Calculated properties

Within the study of adsorption in HSE06 (starting from r2SCAN's structures), Y3Ni3Cu(021) (Cmcm, orthorhombic) is found to have an adsorption energy of O by HSE06 of -2.40 eV, an adsorption energy of N by HSE06 of -1.91 eV and an adsorption energy of N less that of O by HSE06 of 0.493 eV.
PrPdSb (P6_3/mmc, hexagonal) was studied in r²SCAN, where its shear modulus equals 35 GPa and its Young's modulus equals 92 GPa.
Within r2SCAN+U, NaBi2FeO6 (R3) (remark: with spin-orbit coupling) is found to have an energy above competing phases of 31 meV/atom.
A neutral Mo vacancy in MoP2O7 (C2) (Mo-rich) was studied in r2SCAN+U, where its defect formation energy equals 10.24 eV.
Within r²SCAN, Pu2BeSi3 (Fmmm, orthorhombic) is found to have a shear modulus of 81 GPa and a Young's modulus of 189 GPa.
A neutral O monovacancy (V_O) in K2Ni2TeO6 (C2/m, monoclinic) was studied in r2SCAN+U, where its change of the net moment by a vacancy equals 0.00 μB.
BiFe(BO3)2 (R-3, rhombohedral) was studied in r2SCAN+U, where its net moment equals 0.00 μB per atom.
Within HSE06, Cu16HgCd7Si8S32 (Cm, monoclinic) is found to have a density of 4.33 g/cm³ and an energy above competing phases of 0 meV/atom.
Within r2SCAN+rVV10, GeS2(0001) (P6_3mc, hexagonal) is found to have a semilocal electron affinity of 5.93 eV and a semilocal ionisation energy of 6.61 eV.
BaI2·2H2O (C2/c, monoclinic) was studied in PBEsol ΔSCF, scaled to measurement, where its estimated energy of Ce³⁺'s lowest 4f-5d absorption equals 4.30 eV.
Within HSE06+D3, Bi4Sb2Se3 (P-3m1, trigonal) is found to have a calculated band gap of 0.67 eV.
BaIBr (Pnma, orthorhombic) was studied in r2SCAN+rVV10, where its bulk modulus equals 30 GPa.